{"compound": "Ta2O5", "space_group": "P-1", "system": "on the lattice of V2O5", "method": "HSE06+D3", "calculated smallest valence-to-conduction band gap at the same k-point [eV]": 4.810, "lab value": "unstrained Ta2O5 (Amm2): band gap = 4.0 eV (powder, diffuse reflectance)"}
{"compound": "Cs4ZnCdSb2H2", "space_group": "Pm", "system": "+1% uniaxial strain along [001], other dimensions held", "method": "HSE", "calculated smallest valence-to-conduction band gap at the same k-point [eV]": 1.887}
{"compound": "BaSrPb", "space_group": "P4/nmm", "system": "on the lattice of BaCaPb", "method": "GW (G0W0@r²SCAN)", "calculated smallest valence-to-conduction band gap at the same k-point [eV]": 0.514}
{"compound": "Sc2CI2", "space_group": "P-3m1, No. 164", "method": "r²SCAN+rVV10", "calculated smallest valence-to-conduction band gap at the same k-point [eV]": 1.405}
{"compound": "AgLiB2S4", "space_group": "I-4, No. 82", "method": "GGA-PBEsol", "calculated smallest valence-to-conduction band gap at the same k-point [eV]": 2.329}
{"compound": "InI (indium(I) iodide)", "space_group": "Fm-3m, No. 225", "system": "on the lattice of InAt", "method": "HSE", "calculated smallest valence-to-conduction band gap at the same k-point [eV]": 2.001}
{"compound": "WLiNa2O3F3", "space_group": "R3, No. 146", "method": "DSH", "calculated smallest valence-to-conduction band gap at the same k-point [eV]": 8.584}
{"compound": "C7H5NO5", "space_group": "P-1, No. 2", "system": "-1.6% biaxial strain in the (100) plane", "method": "HSE06+D3", "calculated smallest valence-to-conduction band gap at the same k-point [eV]": 3.635, "E(ε) − E(0) [meV/atom]": 0.555, "mean biaxial stress (tension positive) [GPa]": -0.384}
{"compound": "Ag2BaGeSSe3", "space_group": "Cm, No. 8", "system": "-0.75% uniaxial strain along [100]", "method": "r²SCAN", "calculated smallest valence-to-conduction band gap at the same k-point [eV]": 0.979}
{"compound": "Ge3Si3N8", "space_group": "C2", "system": "on the lattice of Sn3Si3N8", "method": "evGW@r²SCAN", "calculated smallest valence-to-conduction band gap at the same k-point [eV]": 3.435}
{"compound": "W2Mo2S5Te3", "space_group": "P3m1, No. 156", "method": "SOGGA", "remark": "doubtful: the gap is so narrow that the bands may be crossed or inverted", "calculated smallest valence-to-conduction band gap at the same k-point [eV]": 0.679}
{"compound": "HfZrPdS6", "space_group": "P1", "system": "+2% biaxial strain in the (010) plane", "method": "HLE16", "calculated smallest valence-to-conduction band gap at the same k-point [eV]": 1.088}
{"compound": "brownmillerite In2Sr2O5", "space_group": "Ima2, No. 46", "system": "-0.8% biaxial strain in the (100) plane", "method": "MS-PBEl", "calculated smallest valence-to-conduction band gap at the same k-point [eV]": 1.205}
{"compound": "HfAgBaKS4", "space_group": "P-42c, No. 112", "method": "PBEsol0", "calculated smallest valence-to-conduction band gap at the same k-point [eV]": 3.238, "median optical excitation energy [eV]": 7.471}
{"compound": "Sc3InAl2N6", "space_group": "Amm2", "method": "HSE", "calculated smallest valence-to-conduction band gap at the same k-point [eV]": 1.880}
{"compound": "In4P2AsSb", "space_group": "Pmm2, No. 25", "method": "r²SCAN", "calculated smallest valence-to-conduction band gap at the same k-point [eV]": 0.156}